At the r2SCAN meta-GGA level, Ba17MgCr12S36 (P1) shows a volume of 23.8 Å³/atom.

At the r2SCAN+rVV10 level, AgBi2Te4 (R-3m, #166) shows a volume of 31.1 Å³/atom.

At the r2SCAN meta-GGA level, Cs3NaAu3 (C2/m, #12) shows a volume of 38.1 Å³/atom.

According to r2SCAN meta-GGA, Mg3ZnTe4 (Pmn21) has a volume of 32.5 Å³/atom.

According to r2SCAN0, insoluble anhydrite (CaSO4) has a volume of 12.5 Å³/atom. Measurements on it find a volume of 12.73 Å³/atom (diffraction).

At the HSEsol level, La11Au12GeBi16 (P1, #1) shows a volume of 26.8 Å³/atom.

At the r2SCAN meta-GGA level, Lu7Nb8VC16 (P-1, #2) shows a volume of 12.2 Å³/atom.

According to revTPSS, FeCoP (Pnma) has a volume of 10.4 Å³/atom.

According to r2SCAN meta-GGA, Gd3InSi (I4/mcm, #140) has a volume of 26.8 Å³/atom.

According to r2SCAN meta-GGA, Hf2CoP (P21/m, #11) has a volume of 16.0 Å³/atom.

At the r2SCAN meta-GGA level, Mg2Pt5Ge (Pbam, #55) shows a volume of 15.0 Å³/atom.

At the r2SCAN+rVV10 level, Zr3Nb2Ge3 (P63/mcm, #193) shows a volume of 18.4 Å³/atom.

At the HSE06 hybrid DFT level, Ba8HfTi7O24 (I4mm, #107) shows a volume of 13.1 Å³/atom.

According to revTPSS, Nb5N6 (P63/mcm, #193) has a volume of 11.1 Å³/atom. Experiment gives it a volume of 11.02 Å³/atom (diffraction).

At the r2SCAN meta-GGA level, MnNb3S6 (P6322, #182) shows a volume of 18.4 Å³/atom.

According to r2SCAN meta-GGA, Ba2Pd (Pnma) has a volume of 38.0 Å³/atom.